DFT results

1. BaSe₃ (space group Cmcm), S dopant on a Se site (4-fold site), S doping level: 4.17%: hybrid DFT (HSE06) calculated largest gap near E_F 1.195 eV, calculated energy gap between occupied and unoccupied states 1.195 eV; vs measured: undoped BaSe3 (P-421m): band gap 1.6 eV (powder, optical absorption edge)
2. Rb₂NaTlF₆ (space group Fm3̄m): evGW0@r2SCAN calculated largest gap near E_F 7.805 eV, calculated energy gap between occupied and unoccupied states 7.805 eV
3. GeSi5 (space group P-6m2), neutral Si vacancy (site 4 of 5), 48-atom cell: DFT (r2SCAN) (remark: doubtful: the cell, or its vacuum, may be too small for this result) calculated largest gap near E_F 0.424 eV, calculated energy gap between occupied and unoccupied states 0.424 eV
4. Y₃Sc₂In₃N₈ (space group Cm), neutral N monovacancy (site 4 of 8), 32-atom supercell: hybrid DFT (HSE06) calculated largest gap near E_F 0.992 eV, calculated energy gap between occupied and unoccupied states 0.000 eV
5. beta-Ge₃N₄ (space group P6₃/m), Fe dopant on a Ge site, 1-in-18 replacement: DFT (r2SCAN) calculated largest gap near E_F 0.833 eV, calculated energy gap between occupied and unoccupied states 0.148 eV
6. HgZn₃S₃Se (space group P3m1): hybrid DFT (HSE06) calculated largest gap near E_F 1.411 eV, calculated energy gap between occupied and unoccupied states 1.411 eV
7. KLa₂TaO₆ (space group C2/m), Cl dopant on an O site (site 1 of 4), 1-in-24 replacement: r2SCAN0 calculated largest gap near E_F 3.954 eV, calculated energy gap between occupied and unoccupied states 2.110 eV, total magnetic moment per cell 1 Bohr magnetons, max. atomic spin moment m_s 0.050 Bohr magnetons
8. LiNbO3-type ZnGeO₃, Ga dopant on a Ge site, 1-in-8 replacement: r2SCAN+SOC calculated largest gap near E_F 2.586 eV, calculated energy gap between occupied and unoccupied states 0.000 eV
9. IrN2 (space group P21/c), O substituting for N (site 2 of 2), 1 in 24: DFT (r2SCAN) calculated largest gap near E_F 0.367 eV, calculated energy gap between occupied and unoccupied states 0.000 eV
10. SnPtS3Se (space group C2/m), neutral Pt-on-Sn antisite (next to 4 S and 2 Se), 48-atom cell: hybrid DFT (HSE06) calculated largest gap near E_F 1.639 eV, calculated energy gap between occupied and unoccupied states 1.639 eV
11. Li₂CaPbCl₆ (space group R3): DD-PBE0 calculated largest gap near E_F 6.442 eV, calculated energy gap between occupied and unoccupied states 6.442 eV
12. Li2LaYTe4 (space group P2/m): DFT (r2SCAN) calculated largest gap near E_F 1.408 eV, calculated energy gap between occupied and unoccupied states 1.408 eV
13. FeGa₃ (space group P4₂/mnm), Sc dopant on a Ga site (2-fold site), 1-in-24 replacement: hybrid DFT (HSE06) calculated largest gap near E_F 0.534 eV, calculated energy gap between occupied and unoccupied states 0.534 eV
14. SrB₂MnO₆ (space group R3̄), neutral antisite Mn on the Sr sublattice, 40-atom supercell: evGW0@r2SCAN calculated largest gap near E_F 4.138 eV, calculated energy gap between occupied and unoccupied states 4.138 eV
15. Ba₂ZrTiO₆ (space group Fm3̄m), neutral Ti interstitial, 40-atom supercell: DD-RSH-CAM (remark: doubtful: the moment doesn't fit the electron count, so bands are partly filled on this k-mesh) calculated largest gap near E_F 2.667 eV, calculated energy gap between occupied and unoccupied states 0.000 eV, total magnetic moment per cell 2.5 Bohr magnetons, max. atomic spin moment m_s 1.442 Bohr magnetons; vs measured: undoped Ba2ZrTiO6 (alloy, Pm-3m): band gap 3.3 eV (diffuse reflectance)
16. Hf₂ZrTiSe₈ (space group P2/m), Y dopant on a Hf site, 1-in-6 replacement: HSE06+D3(BJ) calculated largest gap near E_F 0.779 eV, calculated energy gap between occupied and unoccupied states 0.000 eV
17. In2Si2O7 (space group Fd-3m), Ir substituting for In, 1 in 8: r2SCAN+rVV10 calculated largest gap near E_F 1.713 eV, calculated energy gap between occupied and unoccupied states 1.713 eV
18. LiCrP₂O₇ (space group P2₁): DSH calculated largest gap near E_F 7.964 eV, calculated energy gap between occupied and unoccupied states 7.964 eV, max. atomic spin moment m_s 2.923 Bohr magnetons
19. Cd₄Hg₂S₅Te (space group C222): HISS calculated largest gap near E_F 1.656 eV, calculated energy gap between occupied and unoccupied states 1.656 eV
20. MgZn₇S₄Se₄ (space group Cm), Te dopant on a S site (site 2 of 4), 1-in-8 replacement: HSE03 calculated largest gap near E_F 2.412 eV, calculated energy gap between occupied and unoccupied states 2.412 eV
21. TlSe-type InGaTe₂: HSE12 calculated largest gap near E_F 0.362 eV, calculated energy gap between occupied and unoccupied states 0.362 eV
22. ZnIn₂SnAs₄ (space group I4̄2m): hybrid DFT (HSE06) calculated largest gap near E_F 0.514 eV, calculated energy gap between occupied and unoccupied states 0.514 eV
23. CaO₂ (space group C2/c), Y dopant on a Ca site, Y doping level: 12.5%: hybrid DFT (HSE06) (remark: doubtful) calculated largest gap near E_F 1.946 eV
24. Hf₃PtS₈ (space group P3̄m1), Ga dopant on a Pt site, 1-in-4 replacement: r2SCAN+rVV10 (remark: doubtful) calculated largest gap near E_F 0.689 eV
25. Bi4S3Te3 (space group Cm), neutral S-on-Te antisite (site 2 of 3), 30-atom cell: PBEsol+D3(BJ) calculated largest gap near E_F 0.455 eV, calculated energy gap between occupied and unoccupied states 0.455 eV; vs measured: undoped Bi2Te1.5S1.5 (alloy, R-3m): band gap 0.2 eV (ARPES at 10-80 K)
26. Cu₂ZnGeTe₄ (space group I4̄), Cd dopant on a Zn site, 1-in-4 replacement: hybrid DFT (HSE06) (remark: doubtful) calculated largest gap near E_F 0.693 eV
27. fergusonite LuNbO4 (space group C2/c): TM calculated largest gap near E_F 3.802 eV, calculated energy gap between occupied and unoccupied states 3.802 eV
28. Zn₅SeTe₄ (space group I4̄m2), Ga dopant on a Zn site (site 2 of 3), 1-in-15 replacement: hybrid DFT (HSE06) calculated largest gap near E_F 1.539 eV, calculated energy gap between occupied and unoccupied states 0.000 eV
29. In2GaAlP4 (space group Pm), neutral Ga vacancy (site 1 of 2), 32-atom cell: DFT-PBEsol calculated largest gap near E_F 0.975 eV, calculated energy gap between occupied and unoccupied states 0.000 eV; vs measured: undoped Al0.25Ga0.25In0.5P (alloy, F-43m): band gap 2.25 eV (disordered alloy, at direct-indirect crossover composition)
30. Ga₂Al₃BN₆ (space group R3), Hg dopant on a Ga site (site 2 of 2), 1-in-8 replacement: DFT-PBEsol calculated largest gap near E_F 2.682 eV, calculated energy gap between occupied and unoccupied states 0.000 eV
31. In3Ga3P4As2 (space group P1): DFT (r2SCAN) calculated largest gap near E_F 0.545 eV, calculated energy gap between occupied and unoccupied states 0.545 eV
32. pyrite-type ZnO₂, W dopant on a Zn site, 1-in-8 replacement: PBE0 calculated largest gap near E_F 3.256 eV, calculated energy gap between occupied and unoccupied states 3.256 eV; vs measured: ZnO2 (Pa-3): band gap 4.6 eV (nanostructure, optical absorption)